{"formula": "AlCoIrTi", "sg": "#216", "xc": "WC", "average volume per atom [A^3/atom]": 13.3}
{"formula": "Ni₂HfSi₂", "sg": "#139", "xc": "PBEsol", "average volume per atom [A^3/atom]": 13.2}
{"formula": "ordered Ga₀.₅Al₀.₅P₀.₃₇₅As₀.₆₂₅", "sg": "#8", "xc": "PBEsol", "average volume per atom [A^3/atom]": 21.8}
{"formula": "ordered Mo₀.₇₅W₀.₂₅O₃", "sg": "#8", "xc": "PBEsol", "average volume per atom [A^3/atom]": 14.0}
{"formula": "ordered Ca₀.₅Ba₀.₅TiO₃", "sg": "#38", "xc": "PBEsol", "average volume per atom [A^3/atom]": 12.4}
{"formula": "InRh₃Ca₂", "sg": "#166", "xc": "HSE06", "average volume per atom [A^3/atom]": 19.2}
{"formula": "ordered Y₂P₀.₅Sb₀.₅Bi", "sg": "#10", "xc": "HSE06", "average volume per atom [A^3/atom]": 28.6}
{"formula": "In₂Ag₃La", "sg": "#65", "xc": "HSE06", "average volume per atom [A^3/atom]": 22.9}
{"formula": "zincite (ZnO)", "case": "+1% axial strain in the [112̄0] direction", "xc": "HSE06", "average volume per atom [A^3/atom]": 12.0, "observed": "unstrained ZnO (P63mc): volume 11.90 Å³/atom (298 K, diffraction)"}
{"formula": "In₅N₂P₂Sb", "sg": "#160", "xc": "r2SCAN+SOC", "average volume per atom [A^3/atom]": 22.9}
{"formula": "MoIr", "sg": "Cmmm", "xc": "r2SCAN+SOC", "average volume per atom [A^3/atom]": 14.9, "observed": "MoIr (Pmma): volume 14.64 Å³/atom (diffraction)"}
{"formula": "TaP", "sg": "I41md", "case": "-0.8% uniaxial strain along [110]", "xc": "revTPSS", "average volume per atom [A^3/atom]": 15.5}
{"formula": "PbK₂Se₂O₈", "sg": "#166", "xc": "LDA", "average volume per atom [A^3/atom]": 14.4}
{"formula": "CdZnHgSe₃", "sg": "#9", "xc": "HSE06", "average volume per atom [A^3/atom]": 27.0}
{"formula": "CsRbLi4P2", "sg": "Pmm2", "xc": "HSE06", "average volume per atom [A^3/atom]": 24.2}
{"formula": "ordered Ga₀.₂₅Al₀.₇₅N", "sg": "#166", "xc": "TM", "average volume per atom [A^3/atom]": 8.5}
{"formula": "CoO", "sg": "#131", "xc": "r2SCAN", "remark": "doubtful: it relaxed to a cell whose proportions differ from the given one's by over 8%", "average volume per atom [A^3/atom]": 9.8, "observed": "CoO (Fm-3m): volume 9.68 Å³/atom (diffraction)"}
{"formula": "SrRb₂Se₂O₈", "sg": "#166", "xc": "MACE-MPA-0 (machine-learned potential)", "average volume per atom [A^3/atom]": 17.3}
{"formula": "Ru₄Mo₃V", "sg": "#187", "xc": "r2SCAN", "average volume per atom [A^3/atom]": 14.4}
{"formula": "CdPb₄Se₅", "sg": "#166", "xc": "PET-OMAD-S (machine-learned potential)", "average volume per atom [A^3/atom]": 27.1}
{"formula": "BaSr2CaSe4", "sg": "Cmmm", "xc": "HSE06", "average volume per atom [A^3/atom]": 31.0}
{"formula": "VAl", "sg": "Cmmm", "xc": "OFR2", "average volume per atom [A^3/atom]": 13.9}
{"formula": "BaLiOH", "sg": "#129", "xc": "PBEsol", "average volume per atom [A^3/atom]": 14.1}
{"formula": "TaNbRu4Ir2", "sg": "I4/mmm", "xc": "SevenNet-0 (machine-learned potential)", "average volume per atom [A^3/atom]": 15.0}
{"formula": "Co₂RuW", "sg": "#119", "xc": "r2SCAN", "average volume per atom [A^3/atom]": 12.7}
{"formula": "AlCdMgCa₃", "sg": "#139", "xc": "PBEsol", "average volume per atom [A^3/atom]": 27.0}
{"formula": "Si3Sn", "sg": "Pm-3m", "xc": "SevenNet-0 (machine-learned potential)", "average volume per atom [A^3/atom]": 18.1}
{"formula": "Ni₂Mo", "sg": "#63", "xc": "LDA", "average volume per atom [A^3/atom]": 11.6}
{"formula": "ReCs₃O₄", "sg": "#121", "xc": "r2SCAN+D3(BJ)", "average volume per atom [A^3/atom]": 23.5}
{"formula": "Zr₂SiAsTe₂", "sg": "#115", "case": "ε_biax = +2.25% in the (001) plane", "xc": "rVV10", "average volume per atom [A^3/atom]": 24.5}
{"formula": "Ge₂C₃", "sg": "#12", "xc": "HSE12", "average volume per atom [A^3/atom]": 10.7}
{"formula": "NbRhPtPd", "sg": "I-4m2", "xc": "r2SCAN", "average volume per atom [A^3/atom]": 15.2}